Simulation summary

Within PET-OMat-S (machine-learned potential), Ba3FeSn2O9 (space group No. 164) (uniaxial [11-20] strain of -0.8%) is found to have a volume per atom of 14.3 Å3/atom.
TiCo6Si5 (space group No. 65) (under 1.5 GPa pressure) was studied in r²SCAN, where its magnetic moment equals 0.50 Bohr magnetons per atom.
calcium dihydride (space group No. 129) was studied in HSE, where its B_0 equals 45 GPa.
SrPtCuGa2 (space group P4/nmm) (+0.5% biaxial strain in the (001) plane) was studied in r²SCAN, where its strain component in the direction normal to (001) equals -0.767 %.
gamma-Ba4Ta2O9 (space group No. 176) (uniaxial [1-100] strain of -1.2%) was studied in r²SCAN+rVV10, where its theoretical minimum direct band gap equals 4.505 eV.
In experiments on InN (P63mc), the volume is 15.39 Å³/atom (diffraction). Within SevenNet-l3i5 (machine-learned potential), InN (space group P-6m2) is found to have a volume per atom of 13.7 Å3/atom.
Pb3ZnS2Se2 (space group P3m1) was studied in r²SCAN, where its density equals 5.931 g cm⁻³, its average distance from each atom to its closest neighbor equals 2.654 Å, its unit-cell parameter a equals 3.988 Å, its lattice constant c equals 18.48 Å and its mean Pb-site bond distance (CN = 4) equals 2.972 Å.
RbMg4Sb3 (space group No. 123) (uniaxial [001] strain of +0.5%) was studied in mTASK, where its hole effective mass m_h* harmonically averaged over directions equals 0.590 mₑ.
Within GGA-PBEsol, TiPt2Al4 (space group No. 166) is found to have an E_f of -0.86 eV atom⁻¹.
ordered Hf0.25Zr0.75CoPtIn (space group No. 215) (noncollinear tetrahedral spin configuration) was studied in GGA-PBEsol, where its N(E) within ~0.4 eV of E_F equals 0.691 states/eV per atom and its maximum site-projected spin moment equals 1.276 μB.
C4SO7 (space group R3) was studied in MACE-MPA-0 (machine-learned potential), where its E_f equals -0.62 eV atom⁻¹.
Pb3Cd2S5 (space group No. 12) was studied in r²SCAN, where its electron band mass equals 0.32 mₑ.
VCuIn2 (space group No. 123) was studied in PET-OMat-S (machine-learned potential), where its B_0 equals 95 GPa.
Experimentally, Li2CN2 (I4/mmm) has a volume of 11.78 Å³/atom (diffraction). dilithium cyanamide (space group No. 139) was studied in MACE-MPA-0 (machine-learned potential), where its volume per atom equals 11.6 Å3/atom.
TlInCl6 (space group No. 5) (-2.4% isotropic strain within the (001) plane) was studied in PBEsol+D3(BJ), where its electron band mass equals 0.94 mₑ.
Within GGA-PBEsol, FeCoPd4Si10 (space group No. 12) is found to have a Si-site bond distance averaged over the first neighbor shell of 2.584 Å.
TiMoTaC3 (space group No. 156) was studied in MACE-MPA-0 (machine-learned potential), where its B_0 equals 321 GPa.
Within BEEF-vdW, InBPSb (space group No. 156) is found to have an E_f of 0.16 eV atom⁻¹.
Within GGA-PBEsol, PuGa (space group No. 139) (uniaxial [110] strain of +0.75%) is found to have a volume per atom of 20.3 Å3/atom.
Within HSE06+D3(BJ), Hf2TiS6 (space group No. 148) (under 2 GPa pressure) is found to have a theoretical minimum direct band gap of 1.808 eV and a median energy of optical transitions of 4.555 eV.
Pd2CuSn4 (space group R-3m) (+3% biaxial strain in the (11-20) plane, other dimensions held) was studied in HSE, where its theoretical energy band gap equals 0.00 eV.
Within r²SCAN+rVV10, Ta2WVSe8 (space group P3m1) (on the lattice of Ta2WVS8) is found to have a maximum site-projected spin moment of 1.042 μB.
Within r²SCAN+D3(BJ), W2TiS5Te (space group Cm) (-0.5% biaxial strain in the (001) plane) is found to have a theoretical energy band gap of 0.30 eV.
TiVAl (space group No. 107) (in the CoVAl lattice) was studied in TM, where its magnetic moment equals 0.16 Bohr magnetons per atom.